Computed values

Task: estimate the HSE06+D3 result for indium monoselenide (InSe) in C2/m (-2% uniaxial strain parallel to [100]).
Answer: a-axis lattice constant 11.29 angstrom, lattice constant b 4.070 angstrom, c-axis lattice parameter 5.300 angstrom, volumetric mass density 5.583 g/cm^3, mean nearest-neighbour distance 2.655 angstrom and minimum distance from Se to its nearest neighbors 2.655 angstrom
Experiment gives unstrained InSe (phase not stated) a density of 5.55 g/cm³.

Task: estimate the HSE result for NbLaBa2O6 in C2/m (+3% uniaxial strain parallel to [010]).
Answer: a-axis lattice constant 10.45 angstrom, lattice constant b 6.257 angstrom, c-axis lattice parameter 6.066 angstrom, volumetric mass density 6.166 g/cm^3, mean nearest-neighbour distance 2.168 angstrom and minimum distance from Nb to its nearest neighbors 1.988 angstrom

Q: What does SG4 give for HgAgLa2 in Fm-3m?
A: The isotropic Poisson ratio (VRH) is 0.387, the polycrystalline longitudinal sound velocity is 2.922 km/s, the speed of sound (shear waves, polycrystal) is 1.254 km/s and the Debye temperature derived from elastic moduli is 139.9 K.

Task: estimate the SG4 result for CsHBr2 in I4/mcm.
Answer: arithmetic mean of the Voigt and Reuss shear moduli 4.38 GPa, Young's modulus (Voigt–Reuss–Hill average) 11.23 GPa, stiffness matrix element C11 14.03 GPa, stiffness matrix element C12 7.75 GPa and stiffness matrix element C13 5.28 GPa

Task: estimate the PBEsol+D3 result for Pb2CaO5 in C2/c.
Answer: theoretical band gap 0.39 eV

Task: estimate the rVV10 result for C16H8F2N2O2 in P2_1/c.
Answer: a-axis lattice constant 8.071 angstrom, lattice constant b 6.113 angstrom, c-axis lattice parameter 12.14 angstrom, volumetric mass density 1.692 g/cm^3, mean nearest-neighbour distance 1.200 angstrom and lattice parameter β (conventional cell) 102.2 deg
As measured, C16H8F2N2O2 (P21/c) has a = 8.273, b = 6.06, c = 12.25 Å (single crystal, 100 K, single-crystal X-ray diffraction, on the paper's own axes).

Q: What does PET-OMat-S (machine-learned potential) give for PbGe2SeTe2 in Cm?
A: The atomic volume is 29.7 Å3/atom.

Task: estimate the MS1 result for In3AuAl3Ge2 in P-62m (+1.2% biaxial strain in the (10-10) plane).
Answer: electronic density of states near the Fermi level (within about 0.2 eV) 0.368 states/eV per atom